Computed values

crystal; space group; case; method; result; measured
cubic BaZrO3; -; P4mm before relaxation; rigid-ion Morse (force field); ΔE relative to P63/mmc -95.05 meV/atom; -
NiAu3Pb2; Pmna; -; GGA-PBE; total magnetic moment per atom 0.07 μ_B/atom; -
tetragonal Co1 Mg1 O2; P4/mmm, tetragonal; -; GGA-PBEsol; atomic volume 9.5 A^3/atom; -
tetragonal O3 Ru1 Sr1; I4/mcm, tetragonal; -2% biaxial strain parallel to (001); GGA-PBEsol; total magnetic moment per atom 0.31 μ_B/atom; unstrained O3 Ru1 Sr1 (GdFeO3-type orthorhombic perovskite, Pnma): saturation moment per atom 0.32 μB (approximate)
orthorhombic TiNiSi; -; +2% biaxial strain parallel to (001); CHGNet 0.3.0 (machine-learned potential); "E_strain 2.429 meV/atom; average in-plane stress (σxx + σyy)/2 (tensile > 0) 1.605 GPa"; -
rhombohedral Hg5 S1 Se2 Te2; R3m, rhombohedral; -; SevenNet-l3i5 (machine-learned potential); atomic volume 32.5 A^3/atom; -
hexagonal B1 Ga1 N1 P1; P-6m2, hexagonal; with the lattice vectors of AlBNP; optB88-vdW; theoretical E_gap 0.88 eV; -
monoclinic Ge3 Ni4 Si1; Pm, monoclinic; -1% biaxial strain parallel to (001); PET-OMAD-S (machine-learned potential); "E_strain 1.834 meV/atom; average in-plane stress (σxx + σyy)/2 (tensile > 0) -2.297 GPa"; -
rutile SnO2; P42/mnm; -; r²SCAN; direction-averaged hole mass mh (harmonic mean) 1.421 m_0; -
trigonal N8 Nb4 Ta3 Zr1; P3m1, trigonal; +0.5% biaxial strain parallel to (0001); r²SCAN; (0001) out-of-plane strain -0.248 %; -
rhombohedral C4 W3 Zr1; R-3m, rhombohedral; -; GGA-PBE; N(E) within ~0.2 eV of EF 0.410 states/eV per atom; -
orthorhombic Al1 Ga1 In1 Sb3; Imm2, orthorhombic; [010]–[100] shear strain: +1.5%; HSE06@PBE; theoretical E_gap 0.84 eV; -
trigonal In4 S1 Se3; P3m1, trigonal; -; LDA; "direction-averaged hole mass mh (harmonic mean) 0.118 m_0; GH 15.33 GPa; Hill Young's modulus EH 39.35 GPa; C11 73.44 GPa; C12 24.60 GPa"; -
HfZr3Se8; P-4m2; -; PW91; atomic volume 24.1 A^3/atom; -
Be; P63/mmc; at 16 GPa; PET-OMAD-S (machine-learned potential); atomic volume 7.0 A^3/atom; Be (P63/mmc) at ambient pressure: volume 8.11 Å³/atom (diffraction)
monoclinic Co4 Ge1 Si3; P21, monoclinic; [100]–[010] shear strain: +4.5%; SevenNet-l3i5 (machine-learned potential); "E_strain 6.302 meV/atom; τ_shear 3.951 GPa"; -